First-principles data

With PBEsol, we obtain for VTi₂HfO₈ [Pm] a maximum site-projected spin moment of 0.732 μB.

Calculations on Hf₂SrBaO₆ [Fm3̄m] with PBE yield an average electron effective mass of 0.47 mₑ.

Calculations on aluminum orthoniobate (AlNbO₄) [P4̄m2] with PBEsol (remark: doubtful) yield an average electron effective mass of 0.68 mₑ.

With PBE, we obtain for AlCuNaS₃ [Imm2] an E_form of -0.46 eV per atom.

With SevenNet-0 (machine-learned potential), we obtain for CdLaPd [P-62m] a volume of 24.4 Å³ per atom.

With PBE+U, we obtain for Fe₂BaSi₂O₈ [P3̄c1] a maximum site-projected spin moment of 4.270 μB.

Calculations on aluminium nitride (AlN) [P6̄m2] with r²SCAN+rVV10 yield a theoretical lowest direct band-gap energy E_dir of 2.419 eV. In experiments on AlN (F-43m), the smallest direct gap is 5.93 eV (film, spectroscopic ellipsometry).

Calculations on Mg2HfSiO6 [R3] with PBE yield a lowest zone-center optical phonon frequency (negative if imaginary) of 174.7 cm-1.